At the PBEsol level, L12 AuCu3 (at a pressure of 12 GPa) shows a lattice constant a of 3.642 angstrom, a theoretical density of 13.33 g cm⁻³, a ⟨dNN⟩ of 2.575 angstrom, a shortest Cu–X distance (X in the first shell) of 2.575 angstrom, a maximum distance from Cu to its first-shell neighbors of 2.575 angstrom and a volume strain εV of -5.831 %. Experimentally, AuCu3 (Pm-3m) at ambient pressure has a = 3.743 Å (quoted from Okamoto et al.).

At the PBEsol level, GaTaCGe (space group P3m1) (at a pressure of 1.5 GPa) (remark: doubtful) shows a length of lattice vector c of 14.83 angstrom.

At the GFN1-xTB (tight binding) level, WMoS4 (space group P-6m2) (remark: doubtful: it relaxed to a cell whose proportions differ from the given one's by over 8%) shows an electron effective mass of 0.85 m0.

At the r²SCAN level, δ′-Ti2N (space group I41/amd) (under biaxial strain of +3% in the (001) plane) shows a V/N of 13 Å³/atom. Measurements on unstrained Ti2N (I41/amd) find a volume of 12.58 Å³/atom (diffraction).

According to MACE-MPA-0+D3(BJ) (machine-learned potential), MgZn5O6 (space group Cm) (+2.4% uniaxial deformation along [100]) has a ΔE vs. the undeformed cell of 2.468 meV per atom and a σ (uniaxial, tension positive) of 2.744 GPa.

At the PBE level, rock salt HfN shows an electronic density of states near the Fermi level (within about 0.2 eV) of 0.307 states/eV per atom, an average vF of 10.73 10⁵ m/s, a polycrystalline shear modulus in the Voigt-Reuss-Hill approximation of 164.0 GPa, an aggregate Young's modulus Y (VRH) of 409.0 GPa, an elastic tensor component C11 of 586.7 GPa and an elastic tensor component C12 of 111.4 GPa. Measurements on it find a shear modulus of 202 GPa (cubic), a Young's modulus of 530 GPa (fcc), a C11 of 679 GPa (rock salt) and a C12 of 119 GPa (295 K, neutron scattering).

At the HSE06@PBE level, SrCaGaTaO6 (space group I-4) shows a theoretical minimum direct band gap of 6.128 eV.

At the PBEsol level, MnCoB2 (space group I-4m2) shows a lattice constant a of 2.918 angstrom, a length of lattice vector c of 14.65 angstrom, a theoretical density of 7.214 g cm⁻³ and a ⟨dNN⟩ of 1.945 angstrom.

At the GFN1-xTB (tight binding) level, wurtzite InP (space group P63mc) (at a pressure of 0.5 GPa) shows a lowest ω_opt(Γ) (< 0 if imaginary) of 44.98 cm-1.

According to rev-vdW-DF2, Hg2SeTe (space group R3m) has an elastic tensor component C44 of 8.97 GPa, a Poisson's ratio (Voigt–Reuss–Hill average) of 0.376, a polycrystalline longitudinal elastic wave velocity vl of 2.672 km s⁻¹, a polycrystalline transverse sound velocity of 1.191 km s⁻¹ and a θD from elastic constants of 123.8 K.

At the PBE level, Pt2S2SeTe (space group Cm) (uniaxially strained by -3% along [010], zero transverse strain) shows a theoretical electronic band gap of 0.0 eV.

At the r²SCAN level, LaYBr3Cl3 (space group P-6) (+1.5% biaxial strain in the (0001) plane) shows a theoretical electronic band gap of 3.8 eV.

At the PET-OMat-S (machine-learned potential) level, ZrRuSiN (space group R3m) (remark: doubtful: it relaxed to a cell whose proportions differ from the given one's by over 8%) shows a polycrystalline shear modulus in the Voigt-Reuss-Hill approximation of 19.71 GPa, an aggregate Young's modulus Y (VRH) of 56.16 GPa, an elastic tensor component C11 of 158.5 GPa, an elastic tensor component C12 of 135.4 GPa, an elastic tensor component C13 of 106.4 GPa and an elastic tensor component C33 of 130.5 GPa.

According to PW91, Ru3Co2Ni (space group P4/mmm) has an electronic density of states near the Fermi level (within about 0.2 eV) of 1.530 states/eV per atom, a near-EF spin polarization of -31.24 % and a largest single-site spin moment (m_max) of 1.415 μB.

According to LDA, cubic perovskite CsCdBr3 (space group Pm-3m) has a Poisson's ratio (Voigt–Reuss–Hill average) of 0.300, a polycrystalline longitudinal elastic wave velocity vl of 3.296 km s⁻¹, a polycrystalline transverse sound velocity of 1.762 km s⁻¹ and a θD from elastic constants of 184.7 K.

According to PBEsol, Ga3NP2 (space group P3m1) has a V/N of 17 Å³/atom.